DFT results

* WNi4 (I4/m): MACE-MPA-0 (machine-learned potential) polycrystalline shear modulus in the Voigt-Reuss-Hill approximation 96.87 GPa, Young's modulus (Voigt–Reuss–Hill average) 254.6 GPa, elastic modulus C11 325.9 GPa, elastic modulus C12 166.9 GPa, elastic modulus C13 191.2 GPa, elastic modulus C33 303.2 GPa [expt.: WNi4 (alloy, Fm-3m): Young's modulus 253 GPa (film, nanoindentation)]
* 21H-silicon carbide, +3% biaxial strain in the (0001) plane: PBEsol (remark: without LO-TO splitting) maximum zone-center phonon frequency (no LO-TO splitting) 922 cm⁻¹ [expt.: unstrained SiC (3-layer polytype, F-43m): highest zone-centre phonon 795 cm⁻¹ (Raman)]
* AlB4N5 (I-4), +1.5% uniaxial strain along [001]: GFN1-xTB (tight binding) hole effective mass (harmonic mean over directions) 0.917 m_0, strain energy 2.133 meV per atom, uniaxial stress (+ tensile, − compressive) 6.535 GPa
* L12 Fe3Ge, +2% uniaxial strain along [001]: PBEsol DOS within ~0.2 eV of E_F 0.778 states/eV per atom, mean carrier speed at the Fermi energy 2.363 10⁵ m/s, spin polarization near E_F -65.52 %, maximum spin magnetic moment on a single atom 2.148 μ_B, magnetocrystalline anisotropy per atom (positive favours an easy axis over an easy plane) 0.043 meV per atom, magnetocrystalline anisotropy energy per unit volume (positive values favor an easy axis) 0.599 MJ/m³ [expt.: unstrained Fe3Ge (Pm-3m): ordered moment 2.2 μB (for Fe, by magnetisation measurements)]
* Al3BN4 (R3m): HSE06 unit-cell edge length a 2.974 Å, c-axis length 29.07 Å, D_calc 3.305 g/cm^3, avg. NN distance r_NN 1.758 Å
* Rh7Sn3 (C2/m), at 6 GPa: r²SCAN longest Rh bond length in the first coordination shell 2.897 Å, ΔV/V_0 -2.659 %
* SbGaS2Se (Cmc21): MACE-MPA-0+D3(BJ) (machine-learned potential) (remark: without LO-TO splitting) maximum zone-center phonon frequency (no LO-TO splitting) 336 cm⁻¹
* In2Ga2S5Se (C2): PET-OMat-S+D3(BJ) (machine-learned potential) formation energy per atom -0.59 eV atom⁻¹
* B5SbAs4 (R3m): r2SCAN-L volume 14.7 Å³ per atom
* CoPtPd2 (Pmm2): PBEsol volume 13.8 Å³ per atom
* TiV2Mn (Fm-3m): LDA lowest optical phonon frequency at Γ (imaginary shown as negative) 243.6 cm⁻¹
* Sc3Mn2IrSnGe2 (Amm2), +4.5% uniaxial strain along [010]: PBEsol volume 17.4 Å³ per atom
* In2B3N5 (I-4m2): TASK average electron effective mass 0.25 m_0
* Li3GaN2 (Ia-3): PBEsol hole effective mass (harmonic mean over directions) 0.684 m_0
* CuSn3Zn2O6 (Cmm2): rev-vdW-DF2 formation energy per atom -1.16 eV atom⁻¹
* Cu3CS4 (I-42m), +1% uniaxial strain along [001]: r²SCAN (remark: doubtful: the average over energy may be far from the value at the Fermi level itself, and can even change the other way) DOS within ~0.2 eV of E_F 0.628 states/eV per atom
* Pd3Cu2In2 (R-3m), +1% biaxial strain in the (0001) plane, other dimensions held: HSEsol DOS within ~0.2 eV of E_F 0.284 states/eV per atom, strain energy 3.078 meV per atom, average in-plane stress (σ_xx + σ_yy)/2 (tensile > 0) 3.080 GPa
* Hf3PO (Cmcm): PBEsol volume 15.1 Å³ per atom
* NiGeO3 (R-3), R-3 order with 62% unlike pairs: PBEsol+DMFT (remark: not the ground state) computed band gap 1.86 eV
* MgLa4Ag2Zn (R-3m), +0.5% uniaxial strain along [0001]: PBEsol volume 26.9 Å³ per atom
* alpha-WSnO4: PBE0 computed band gap 2.84 eV [expt.: band gap 1.7 eV (α, orthorhombic)]
* Hf2SnTe6 (C2/m), on the lattice of Hf2VTe6: rVV10 bulk elastic modulus 38 GPa
* Li2S (P63/mmc): PBEsol+D3(BJ) computed smallest direct gap 3.497 eV
* CsBe4As3 (P4/mmm), -1.5% uniaxial strain along [001]: HSE06 computed smallest direct gap 1.332 eV, hole effective mass (harmonic mean over directions) 0.270 m_0, strain energy 0.957 meV per atom, uniaxial stress (+ tensile, − compressive) -1.079 GPa
* ordered Ga0.375Al0.625As (Cm): TASK computed band gap 2.10 eV
* FeRh4In5 (P4/mmm): PBEsol+DMFT maximum long-time d-shell magnetic moment in the paramagnetic phase 1.833 μ_B, largest instantaneous d-shell moment m_inst 2.286 μ_B
* SrMnBi2 (I-4m2): PBEsol unit-cell edge length a 4.503 Å, c-axis length 22.36 Å, D_calc 8.213 g/cm^3, avg. NN distance r_NN 3.046 Å, shortest bond length from Mn to its first coordination sphere 2.781 Å, longest Mn bond length in the first coordination shell 2.781 Å
* Fe5Co2Ni (R3m): HSE06 formation energy per atom -0.18 eV atom⁻¹
* Mg3CdPbO6 (R3m), on the lattice of Mg3CdSnO6: PBEsol DOS within ~0.4 eV of E_F 0.426 states/eV per atom
* SnPbSi4CGe5 (R3), +1.6% biaxial strain in the (0001) plane: PBEsol DOS within ~0.4 eV of E_F 0.210 states/eV per atom, strain energy 4.487 meV per atom, average in-plane stress (σ_xx + σ_yy)/2 (tensile > 0) 2.201 GPa
* Ag2NiAl3 (P3m1): EAM (force field) (remark: doubtful: it relaxed to a cell whose proportions differ from the given one's by over 8%) volume 16.0 Å³ per atom
* InBPSb (P3m1), -1.2% uniaxial strain along [1-100]: r²SCAN volume 21.7 Å³ per atom